DFT results

crystal; space group; case; expt.; method; volume [Å3/atom]
IrRhCu2; #99; -; -; PET-OMat-S (machine-learned potential); 13.2
Al3GaGeSb2Te; Cm; -; -; MACE-MPA-0 (machine-learned potential); 28.6
Cs2NaP; #194; -; -; vdW-DF3-opt2; 37.3
YNbO4; #13; -; YNbO4 (C2/c): volume = 12.22 Å³/atom (diffraction); HISS; 12.0
Mg2NiN2; #12; -; -; PBEsol; 11.7
Ca3Cu2O5; #71; -; -; r2SCAN+rVV10; 12.0
TaV2 Laves phase; #227; -2% uniaxial strain along [110]; unstrained TaV2 (Fd-3m): volume = 15.29 Å³/atom (diffraction); HSE06; 14.7
V2NbFe; Fm-3m; -; -; r2SCAN; 13.3
ZrSnPtS6; Cm; -; -; rVV10; 21.9
MgBePb2As4; #82; -; -; SevenNet-l3i5 (machine-learned potential); 27.0
Y3MoRu4; #123; -; -; PET-OMat-S (machine-learned potential); 18.4
CsKNaSb; #164; -; -; vdW-DF3-opt2; 40.3
HfAg2In; #216; -; -; r2SCAN; 19.2
V5Cr; #65; -; -; MACE-MPA-0 (machine-learned potential); 12.9
Hf3AuCu2; #123; -; -; HSE06; 17.9
YAgCuIn; #216; -; -; LDA; 18.4
MgLa3Y2; #123; -; -; AM05+U; 32.3
NaAlTe2; P-3m1; -; -; PBEsol; 26.6
InCu; #194; at 10 GPa; -; HSE06; 17.2
BaLu2O4; Cmcm; -; -; PBEsol; 14.7
Ag2ZnSiS4; #7; -1% uniaxial strain along [001]; -; HSE06; 21.1
PbFe2I6; C2/m; -; -; r2SCAN+rVV10; 35.7
SrTiPd2Al; #119; -; -; LDA; 19.4
hcp Rh; #194; at 12 GPa; Rh (Fm-3m) at ambient pressure: volume = 13.75 Å³/atom (diffraction); PET-OMAD-S (machine-learned potential); 13.0